First-principles data

Crystal	Space group	Case	Functional	Remark	Magnetic moment per atom [μB/atom]	experiment
orthorhombic As3 Cr4 Na4 P1	Pmm2	+2.4% uniaxial strain along [001]	SCAN	-	0.92	-
trigonal As1 Br1 Mn2	P3m1	-	rVV10	-	0.00	-
Ca2FeSbO6	P21/m	+4.5% biaxial strain in the (100) plane	optB88-vdW	not the ground state	0.48	-
Ag2ZnFeF7	Ima2	-	PBE+U	-	0.00	-
orthorhombic Fe6 Ga6 Hf1	Immm	+3% biaxial strain in the (001) plane	WC	-	0.83	-
tetragonal Mo1 N2 V1	P4/mmm	-	LDA	-	0.00	-
GdTaO4	P2/c	+3% biaxial strain in the (100) plane	GGA-PBEsol	-	1.17	unstrained GdTaO4 (C2/c): saturation moment per atom 1.147 μB (powder, saturating magnetisation at 2 K and 9 T)
pseudobrookite ferric titanate	-	+1.5% biaxial strain in the (100) plane	GGA-PBEsol	-	0.00	-